Sn replacing Mg in tetragonal MgYPd2 (P4/mmm, No. 123) (sublattice concentration 1/8) was studied in r²SCAN, where its lattice parameter along the a axis equals 3.395 Å, its length of lattice vector c equals 6.541 Å, its doped-site bond distance d_avg, averaged over the 8 nearest neighbours equals 2.815 Å and its relative change in mean atomic volume equals 0.688 %. Within PBEsol, orthorhombic FeIrCo4 (Pmmm, No. 47) (remark: not the ground state) is found to have a lattice parameter along the a axis of 2.552 Å, a lattice parameter b of 3.475 Å, a length of lattice vector c of 7.553 Å, a ρ of 11.99 g cm⁻³, a nearest-neighbor distance averaged over all atoms of 2.461 Å and a minimum nearest-neighbour distance of 2.439 Å. Within r²SCAN, Ge replacing Bi in monoclinic Bi2Ti4O11 (C2/m, No. 12) (sublattice concentration 1/6) is found to have a lattice parameter along the a axis of 14.78 Å, a lattice parameter b of 3.758 Å, a length of lattice vector c of 10.20 Å, a doped-site bond distance d_avg, averaged over the 5 nearest neighbours of 2.247 Å and a relative change in mean atomic volume of 0.185 %. monoclinic ScIn3Ga4N8 (Pm, No. 6) was studied in r²SCAN, where its lattice parameter along the a axis equals 5.852 Å, its lattice parameter b equals 3.356 Å and its length of lattice vector c equals 10.81 Å. Within HSE06, Sr4OCl6 (P63mc) is found to have a lattice parameter along the a axis of 9.509 Å and a length of lattice vector c of 7.265 Å. In the lab, Sr4OCl6 (P63mc) shows a = 9.451, c = 7.204 Å (293 K, diffraction). Within HSE06, β-TaNO is found to have a lattice parameter along the a axis of 4.966 Å, a lattice parameter b of 5.027 Å, a length of lattice vector c of 5.172 Å, a ρ of 11.01 g cm⁻³, a nearest-neighbor distance averaged over all atoms of 2.022 Å and a β (conventional cell) of 99.71 degrees. Experimentally, it has a = 4.967, b = 5.035, c = 5.183 Å (baddeleyite (monoclinic), 300 K, powder XRD, on the paper's own axes). Within r²SCAN, tetragonal Ti6C2N (P42/mnm, No. 136) is found to have a lattice parameter along the a axis of 4.987 Å, a length of lattice vector c of 9.286 Å, a ρ of 4.677 g cm⁻³, a nearest-neighbor distance averaged over all atoms of 2.090 Å and a mean nearest-neighbour (NN) distance of carbon for a coordination number of 6 of 2.111 Å. Pd replacing Si (site 1 of 2) in α-Si3N4 (sublattice concentration 1/12) was studied in HSE06, where its lattice parameter along the a axis equals 7.768 Å, its length of lattice vector c equals 5.642 Å, its doped-site bond distance d_avg, averaged over the 4 nearest neighbours equals 1.969 Å and its relative change in mean atomic volume equals 2.553 %.